Calculated properties

Formula; Symmetry; Case; Functional; Remark; Result; measured
HfRhCoAl; P4mm, tetragonal; -; DFT (PBEsol); -; "elastic stiffness constant C13 148.2 GPa; elastic stiffness constant C33 305.7 GPa; elastic stiffness constant C44 76.42 GPa; Drude ħω_p (rms average over x, y and z) 3.864 eV; ħω_p,ab 4.411 eV; (ρλ)_avg over directions 13.66 10⁻¹⁶ Ω m²"; -
scheelite-type BaWO4; I41/a, tetragonal; -; DFT (PBEsol); doubtful; Debye temperature derived from elastic moduli 259.0 K; -
cubic BP; -; -; revPBE; -; calculated E_g^dir 3.427 eV; BP (F-43m): smallest direct gap 4.25 eV (film, photo- and electroreflectance)
zinc-blende ZnSe; -; ε_biax = +0.8% in the (001) plane; DFT (PBE); -; total energy per atom referenced to zero strain 0.546 meV atom⁻¹; -
BN; Fmm2, orthorhombic; ε_biax = +1% in the (010) plane, all other strains zero; HSE06 hybrid DFT; -; calculated E_g^dir 5.832 eV; BN (hexagonal (layered), P63/mmc): smallest direct gap 6.42 eV (film, 300 K, photocurrent excitation spectroscopy)
rock-salt MgO; -; ε_biax = -3.6% in the (111) plane, all other strains zero; GW (G₀W₀@PBE); -; calculated E_g^dir 7.937 eV; unstrained MgO (Fm-3m): band gap 8.0 eV (probably optical gap)
rock-salt HfC; Fm-3m; +3% shear strain between [001] and [110]; DFT (PBE); without LO-TO splitting; top zone-centre optical mode 435 cm⁻¹; -
6H-SiC; P63mc, hexagonal; initial space group P63mc; DFT (PBEsol); -; "mass density 3.216 g/cm3; average nearest-neighbor distance 1.886 Å; a 3.081 Å; lattice constant c 15.12 Å; minimum distance from Si to any other atom 1.885 Å"; density 3210 kg/m³ (6H, 300 K), a = 3.081, c = 15.092 Å (6H)
ordered Cs0.75Na0.25F; Pm-3m, cubic; -; DFT (PBE); -; "average high-frequency dielectric constant 2.215; long-wavelength index of refraction (isotropic average) 1.488; birefringence Δn (n_e − n_o) 0.000"; -
half-Heusler LiZnAs; F-43m, cubic; at p = 12 GPa; PBEsol+D3; -; calculated E_g^dir 1.612 eV; LiZnAs (F-43m) at ambient pressure: band gap 1.51 eV
cubic Laves phase YIr2; -; -; r2SCAN meta-GGA; -; electron-phonon resistivity at 300 K 74.4 μΩ·cm; -
GaIn2; Fm-3m; -; r2SCAN meta-GGA; -; E_f 0.02 eV atom⁻¹; -
LuRu; Pm-3m, cubic; -; DFT (PBEsol); -; average volume per atom 17.8 Å³/atom; volume 18.45 Å³/atom (diffraction)
cubic CoSe2; Pa-3, cubic; cell parameters taken from RuSe2; DFT (PBE); -; "electronic density of states near the Fermi level (within about 0.4 eV) 0.480 states/eV per atom; spin polarization ratio near the Fermi energy 39.76 %; maximum local spin moment 0.937 μB"; -
HfNbN2; P-6m2, hexagonal; cell parameters taken from HfWN2; DFT (PBEsol); -; "phonon contribution to the c-axis resistivity at 300 K 43.46 μΩ·cm; electron-phonon coupling constant λ 0.388"; -
Al2NP; R-3m, rhombohedral; -; DFT (PBEsol); without LO-TO splitting; top zone-centre optical mode 488 cm⁻¹; -